Calculated properties

Crystal	Symmetry	Case	observed	Theory	Remark	Result
Ba6Ga2O8(O2)	I4/m	-	-	r²SCAN	-	G 25 GPa; E-modulus 67 GPa
Y10Ga3Te3	P-62m	-	-	r2SCAN+rVV10	-	average volume per atom 26.4 Å³ per atom
pseudobrookite-type cobalt dititanate	-	-	thermal conductivity = 3.045 W/(m K) (polycrystal, 295 K, transient plane source)	r2SCAN+U	without scattering by spins	κL along a at 300 K (BTE, r2SCAN+U) 9.33 W m⁻¹ K⁻¹; κ_lat,b (300 K, BTE, r²SCAN+U) 8.62 W m⁻¹ K⁻¹; c-axis lattice thermal conductivity at 300 K from the Boltzmann transport equation with r2SCAN+U 8.32 W m⁻¹ K⁻¹; r2SCAN+U Boltzmann-transport lattice thermal conductivity κl along the highest-κ direction at 300 K 9.33 W m⁻¹ K⁻¹; average lattice thermal conductivity of the isotopically pure crystal at 300 K (BTE, r2SCAN+U) 8.77 W m⁻¹ K⁻¹
Ag2HgSiTe3Se	P1	wavelength: 940, thickness: 600, diameter: 5, bias: 1.2, gap: HSE06, bands: hse06	-	a photodiode's simulation (drift-diffusion, with HSE06's gap and carriers and r2SCAN+rVV10's spectrum)	for evenly absorbed light, since the calculation absorbs none	photodiode f_3dB 12.21 GHz; photodiode saturation current density 4595.3 A/cm²
Ti5Ru (30-1) surface	C2/m	-	-	r²SCAN	-	specific surface energy 2.21 J m⁻²
Sr2Co(SO3)3	P-1	-	-	r2SCAN+U	-	calculated direct gap Eg^dir 3.27 eV
Hf3NbAl2C2	P3m1	-	-	PBEsol	-	average volume per atom 15.7 Å³ per atom
Dy2CoGa6	Fm-3m	-	-	r2SCAN, with independent particles	-	extinction coefficient k of the film at 193 nm 2.61; optical constant n of the film at a wavelength of 193 nm 1.20
SrCu9Ge4	I4/mcm	-	-	r²SCAN	-	bulk modulus K 119 GPa
Fe8Al3	R-3m	wavelength: 633, thickness: 10	-	r2SCAN, from the optical spectrum	-	plasma frequency ωp of the free electrons 5.74 eV
Y3Ga3Al2SnO14	P321	-	-	a fit to the RPA's screening (on r2SCAN's bands)	-	screening parameter 1.42 Å⁻¹
Zr2SeS2	C2/m	wavelength: 555, thickness: 200	-	PBEsol	-	b* component in CIE L*a*b* color space 1; C* (CIE L*C*h) 3; solar absorption efficiency of a flat surface 55 %; visible light transmission (VLT) at 200 nm film thickness 0.00 %; width of the spectral range with hyperbolic behavior 0.00 eV; reflectivity difference ΔR between polarisations at λ = 555 nm 9 points
InNb2O6	C2/m	-	-	r²SCAN	-	G 51 GPa; E-modulus 128 GPa
AuInS2	I-42d	-	-	HSE06	-	smallest HSE06 direct gap between the first and second conduction bands near the band edge (up to 5 eV) 2.90 eV
MnPtSb6	C2/m	-	-	r²SCAN	-	G 38 GPa; E-modulus 91 GPa
C15b ZrCu5	-	-	-	PBEsol	-	ρ_calc 8.68 g/cm³; energy relative to competing phases 4 meV per atom; electronic density of states at the Fermi level N(EF) 0.69 per eV per atom